Calculated properties

Formula & Symmetry & System & Theory & Remark & Result & measured \\
\hline
cubic CuHfNiPt & F-43m & - & r2SCAN meta-GGA & - & energy of formation -0.5 eV/atom & - \\
orthorhombic CaCo2PSi & Fmm2 & - & HSE06 hybrid DFT & - & density of states within about 0.4 eV of the Fermi level 0.241 states/eV per atom & - \\
orthorhombic F3Li2Rb & Immm & - & DFT-LDA & doubtful & hole mass (harmonic mean over directions) 2.401 m_e & - \\
CaAuLi & Imm2 & - & HSE06 hybrid DFT & - & bulk modulus 38 GPa & - \\
SnSi2 & P3m1 & - & GFN1-xTB (tight binding) & - & volume 25 Å³/atom & - \\
rhombohedral BaCaTe2 & R-3m & - & r2SCAN meta-GGA & - & energy of formation -2.0 eV/atom & - \\
trigonal O6Pd2Ti & P-31m & - & MACE-MPA-0 (machine-learned potential) & - & energy of formation -1.3 eV/atom & - \\
monoclinic Mg6S5Te & Pm & - & HSE06 hybrid DFT & - & calculated band gap 2.8 eV & - \\
hcp gold & - & - & EAM (force field) & - & lowest optical phonon at the zone centre (negative if imaginary) 52.61 cm⁻¹ & - \\
NbS2 & C2/m & - & rVV10 & - & volume 20 Å³/atom & - \\
cubic cadmium selenide (CdSe) & Fm-3m & +1% isotropic strain within the (001) plane & DFT (PBEsol) & - & density of states within about 0.2 eV of the Fermi level 0.306 states/eV per atom; mean Fermi velocity 4.126 10⁵ m/s; energy relative to the unstrained cell 1.749 meV/atom; mean in-plane stress, positive in tension 1.266 GPa & - \\
tetragonal mercuric telluride (HgTe) & P42/mnm & +1.5% isotropic strain within the (001) plane & r2SCAN meta-GGA & - & volume 38 Å³/atom & unstrained HgTe (F-43m): volume = 33.70 Å³/atom (diffraction) \\
trigonal As2CaMg2O8 & P-3 & at the lattice parameters of CaMg2P2O8 & r2SCAN meta-GGA & - & calculated band gap 4.8 eV & - \\
Mg3GeC2N6 & C2/m & - & revTPSS & doubtful: it includes the strain energy of another functional's geometry & energy of mixing from MgCN2 and MgGeN2 in the R-3m structure 204.0 meV/atom & - \\
cubic Cs2IrKO6 & Fm-3m & - & MACE-MPA-0+D3(BJ) (machine-learned potential) & - & volume 19 Å³/atom & - \\
tetragonal MgPt5 & P4/mmm & - & OFR2 & - & density of states within about 0.2 eV of the Fermi level 1.207 states/eV per atom & - \\